First-principles data

C6H7NO3 (P21/m, no. 11), at p = 6 GPa | PET-OMAD-S+D3(BJ) (machine-learned potential) | volume per atom: 7.1 Å3/atom [experimental value: C6H7NO3 (P21/m) at ambient pressure: volume 9.54 Å³/atom (200 K, diffraction)]